Simulation summary

## 1T-palladium diselenide
HSE06+D3(BJ) results
theoretical bandgap: 0.0 eV
experiment: PdSe2 (Pbca): band gap 0.4 eV (powder, resistivity)

## Au4Pd4Ge (I4/mmm)
HSE12s results
theoretical bandgap: 0.0 eV

## TaNbO4 (R3m)
HSE06+D3(BJ) results
theoretical bandgap: 0.0 eV

## PbCo2Nb (Fm-3m, cubic), in the NbCo2Sn lattice
HSE06 hybrid DFT results
theoretical bandgap: 0.0 eV

## BiSeO (I4/mmm, tetragonal)
revM06 results
theoretical bandgap: 2.6 eV

## Zn4SSeTe2 (I-42m)
PBE0 results
theoretical bandgap: 2.6 eV

## Si (silicon) (C2/m, monoclinic), biaxially strained by +2.4% in the (010) plane
evGW@r2SCAN results
theoretical bandgap: 1.2 eV
experiment: unstrained Si (diamond, Fd-3m): band gap 1.11 eV (298 K)

## ScInGaAlS6 (R3)
r2SCAN meta-GGA results
theoretical bandgap: 1.9 eV